GAM gives ZnMgGeO4 (space group Imma) a calculated band gap of 2.4 eV. vdW-DF gives BiSbSeTe2 (space group Cm) (remark: doubtful: the gap is so narrow that the bands may be inverted) a mean electron effective mass of 0.09 m_e. GGA-PBEsol gives the (11-20) surface of AlB2-type CrB2 (5.9 Å film) a mean distance to the nearest neighbour of 1.863 Å, a distance between the film's outermost nuclei of 4.571 Å and a shortest distance between two atoms of 1.673 Å. HSE gives the (110) surface of Ta8Ru (space group I4/mmm) (6.9 Å film) a density of states within about 0.2 eV of the Fermi level of 0.808 states/eV per atom. BLYP predicts that the Ni_Co defect in PtCo2Y5 (space group Fmmm) (1 in 8) (remark: doubtful: it includes the strain energy of another functional's geometry) has a substitution energy of -0.3 eV. MACE-MPA-0+D3(BJ) (machine-learned potential) predicts that Cd2Mg2TeS3 (space group Cm) has a formation energy of -0.9 eV/atom. WC gives the (100) surface of LuCoH3 (space group Cmcm) (7.1 Å film) (remark: doubtful: it includes the strain energy of another functional's geometry) a surface energy of 1.8 J/m2. HSE predicts that the P_N defect in FeTi3N (space group Cmcm) (1 in 6) has a density of states within about 0.4 eV of the Fermi level of 0.365 states/eV per atom. HSE gives CdTl2GeS4 (space group I-42m) a volume of 26 Å³/atom. r²SCAN gives BiY2SbO8 (space group Cmmm) a hole mass (harmonic mean over directions) of 2.055 m_e. GGA-PBEsol gives Ru2Si (space group C2/m) a lattice constant a of 10.08 Å, a lattice constant b of 2.821 Å, a lattice constant c of 5.620 Å, a density of 9.931 g/cm³, a mean distance to the nearest neighbour of 2.407 Å and a β of the conventional cell of 105.6 °. Measurements on Ru2Si (Pnma) find a density of 9.749 g/cm³ (X-ray). HSE gives the (11-20) surface of ZnCd2BeS4 (space group R3m) (7.7 Å film) a mean distance to the nearest neighbour of 2.279 Å, a distance between the film's outermost nuclei of 6.687 Å and a shortest distance between two atoms of 2.023 Å. MGGAC predicts that Ge substituting for Pb in Y3PbC (space group Pm-3m) (1 in 8) has a density of states within about 0.4 eV of the Fermi level of 0.426 states/eV per atom. HSE gives Si substituting for Al (site 5 of 7) in GaAl7P7As (space group Cm) (14.3% Si) a calculated gap between filled and empty levels of 0.000 eV. DFT-LDA predicts that the Li_Cd defect in orthorhombic SnCd2O4 (1 in 8) (remark: doubtful: it includes the strain energy of another functional's geometry) has a substitution energy of 0.2 eV. DD-RSH-CAM gives the N_O defect (site 3 of 6) in AuCsI4O12 (space group C2) (4.17% N) a calculated widest gap near the Fermi level of 5.072 eV, a calculated gap between filled and empty levels of 5.072 eV, a net spin moment of the cell of 1 μB and a largest spin moment on one atom of 0.691 μB. When undoped AuCsI4O12 (C2) is measured, the band gap is 2.6 eV. HSE gives the Bi_Sn defect (next to 2 S and 4 Se) in Sn2Pb4S3Se3 (space group P1) (1 in 4) a calculated gap between filled and empty levels of 0.000 eV. HSE predicts that the (001) surface of Ag2Mg4Sr (space group P42/mnm) (4.6 Å film) (remark: doubtful: it includes the strain energy of another functional's geometry) has a surface energy of 0.8 J/m2. r²SCAN gives the (10-10) surface of Au3Co2Hf3 (space group P-62m) (18.0 Å film) a work function of 4.0 eV. DFT-LDA gives a neutral Hg vacancy in Cd2HgZnS4 (space group I-4) (32-atom cell, from the pure elements) (remark: doubtful: it includes the strain energy of another functional's geometry) a formation energy of 3.3 eV. HSE gives the I_S defect (8-fold site) in CeS2 (space group P4/nmm) (1 in 16) (remark: doubtful: the cells may be in different spin or electronic states, so their differences needn't come from the stated change) a net spin moment of the cell of 7.657 μB. HSE predicts that Sb substituting for As in YPdAs (space group P4/nmm) (1 in 8) has a density of states within about 0.4 eV of the Fermi level of 0.070 states/eV per atom. rVV10 gives an isolated sheet of Zr4S5SeTe2 (space group Pm) (1 layer) a formation energy of -1.3 eV/atom. CHGNet 0.3.0 (machine-learned potential) gives Nb2Ca3O8 (space group C2/m) a volume of 15 Å³/atom.